First-principles data

- TmHg [Pm-3m, No. 221]: RPBE DOS within ~0.2 eV of EF 3.899 states/eV per atom, mean Fermi velocity ⟨vF⟩ 0.973 10⁵ m/s, spin polarisation near the Fermi level -86.91 %, maximum site-projected spin moment 1.512 Bohr magnetons
- WRe [Pm-3m, No. 221], at 16 GPa: LAK DOS within ~0.2 eV of EF 0.728 states/eV per atom
- Mn2Co4GeSb [R-3m, No. 166], -2% equibiaxial strain in (0001): GGA-PBE DOS within ~0.2 eV of EF 0.315 states/eV per atom, spin polarisation near the Fermi level 51.06 %, maximum site-projected spin moment 3.425 Bohr magnetons
- TiMoN [I-4m2, No. 119], +1.6% equibiaxial strain in (001): GGA-PBE DOS within ~0.2 eV of EF 0.607 states/eV per atom, strain energy per atom 7.792 meV per atom, avg. in-plane stress (+ = tension) 6.221 GPa
- cubic Laves phase LuCo2 [Fd-3m, No. 227]: GGA-PBEsol DOS within ~0.2 eV of EF 1.213 states/eV per atom, spin polarisation near the Fermi level -52.10 %, maximum site-projected spin moment 1.015 Bohr magnetons
- TiVW2 [P2/m]: GGA-PBE DOS within ~0.2 eV of EF 1.236 states/eV per atom, modulus of rigidity (Hill average) 62.74 GPa, Young's modulus (Voigt–Reuss–Hill average) 171.6 GPa, Poisson's ratio νH in the Hill approximation 0.367, longitudinal wave velocity of the polycrystalline aggregate 4.893 km/s, polycrystalline shear wave velocity 2.241 km/s
- HfPt5 [F-43m, No. 216]: GGA-PBE DOS within ~0.2 eV of EF 0.556 states/eV per atom
- YCo2 [Fd-3m, No. 227], with the lattice vectors of ZrCo2: GGA-PBEsol (remark: doubtful: the average over energy may be far from the value at the Fermi level itself, and can even change the other way) DOS within ~0.2 eV of EF 1.193 states/eV per atom
- RuNbN2 [P4/mmm]: AM05 DOS within ~0.2 eV of EF 0.562 states/eV per atom, mean Fermi velocity ⟨vF⟩ 3.920 10⁵ m/s
- SrFeO2 [P4/mmm, No. 123], +0.8% equibiaxial strain in (001): WC DOS within ~0.2 eV of EF 0.487 states/eV per atom, mean Fermi velocity ⟨vF⟩ 3.458 10⁵ m/s, spin polarisation near the Fermi level -62.94 %, maximum site-projected spin moment 2.682 Bohr magnetons, strain energy per atom 1.730 meV per atom, avg. in-plane stress (+ = tension) 2.385 GPa [experimental value: unstrained SrFeO2 (P4/mmm): ordered moment = 3.6 μB (for Fe, 10 K, neutron powder diffraction)]
- Ga3AlNAs3 [Pm, No. 6]: LDA DOS within ~0.2 eV of EF 0.039 states/eV per atom
- TiRuAs [P-62m, No. 189], at 2 GPa: LAK DOS within ~0.2 eV of EF 0.692 states/eV per atom
- SnWSe5 [I4mm, No. 107]: GGA-PBEsol DOS within ~0.2 eV of EF 0.407 states/eV per atom
- Cu2SeP [R-3m, No. 166]: PBE+D3 DOS within ~0.2 eV of EF 0.525 states/eV per atom, mean Fermi velocity ⟨vF⟩ 7.237 10⁵ m/s
- Pt2LaZn [P4/mmm]: LDA DOS within ~0.2 eV of EF 0.434 states/eV per atom, mean Fermi velocity ⟨vF⟩ 6.078 10⁵ m/s
- WAsBr, sheet, -0.5% biaxial strain in its plane: LDA (remark: doubtful) DOS within ~0.2 eV of EF 0.225 states/eV per atom
- MoCo9 [P-6m2, No. 187], +0.8% equibiaxial strain in (0001): GGA-PBEsol DOS within ~0.2 eV of EF 0.943 states/eV per atom, spin polarisation near the Fermi level -41.33 %, maximum site-projected spin moment 1.681 Bohr magnetons, strain energy per atom 1.873 meV per atom, avg. in-plane stress (+ = tension) 3.587 GPa
- Ta3Si5 [Pmmm, No. 47]: LAK DOS within ~0.2 eV of EF 0.328 states/eV per atom
- AuZn3 [P-6m2, No. 187], with the lattice vectors of AuCu3: LAK DOS within ~0.2 eV of EF 0.188 states/eV per atom, mean Fermi velocity ⟨vF⟩ 11.03 10⁵ m/s
- NbMoCo6 [P-6m2, No. 187]: GGA-PBE (remark: doubtful: the average over energy may be far from the value at the Fermi level itself, and can even change the other way) DOS within ~0.2 eV of EF 0.816 states/eV per atom
- half-Heusler MgAuSn [F-43m, No. 216]: r²SCAN DOS within ~0.2 eV of EF 0.332 states/eV per atom, mean Fermi velocity ⟨vF⟩ 10.44 10⁵ m/s
- SnReSe4 [P3m1, No. 156], at 4 GPa: GGA-PBE DOS within ~0.2 eV of EF 0.478 states/eV per atom, spin polarisation near the Fermi level 64.40 %, maximum site-projected spin moment 0.941 Bohr magnetons
- TiWN2 [R-3m, No. 166]: LAK DOS within ~0.2 eV of EF 0.501 states/eV per atom, mean Fermi velocity ⟨vF⟩ 6.051 10⁵ m/s
- Hf3Ti2N5 [Immm, No. 71]: PW91 DOS within ~0.2 eV of EF 0.395 states/eV per atom
- LaAsP2 [C2/m], +1.5% biaxial strain in the (010) plane: GGA-PBEsol DOS within ~0.2 eV of EF 0.407 states/eV per atom, strain energy per atom 4.124 meV per atom, avg. in-plane stress (+ = tension) 2.183 GPa
- AuBNBr [P3m1], on the lattice of AuBNCl: AM05 (remark: doubtful) DOS within ~0.2 eV of EF 0.252 states/eV per atom
- Ti6SnSb [P-6m2, No. 187], at 7.5 GPa: r²SCAN DOS within ~0.2 eV of EF 1.087 states/eV per atom
- Au3Cd3AlAs [Pmm2]: GGA-PBEsol DOS within ~0.2 eV of EF 0.289 states/eV per atom
- NiAuZn2Ge2 [R3m]: GGA-PBEsol DOS within ~0.2 eV of EF 0.370 states/eV per atom
- Pd3Bi2CuSn2 [Pmm2]: LDA (VWN) DOS within ~0.2 eV of EF 0.460 states/eV per atom
- CdAl [Fd-3m]: GGA-PBE (remark: doubtful) DOS within ~0.2 eV of EF 0.354 states/eV per atom
- VWN2 [P4/mmm, No. 123], with the lattice vectors of TiWN2: rSCAN DOS within ~0.2 eV of EF 0.622 states/eV per atom, mean Fermi velocity ⟨vF⟩ 3.740 10⁵ m/s, spin polarisation near the Fermi level 8.77 %, maximum site-projected spin moment 1.894 Bohr magnetons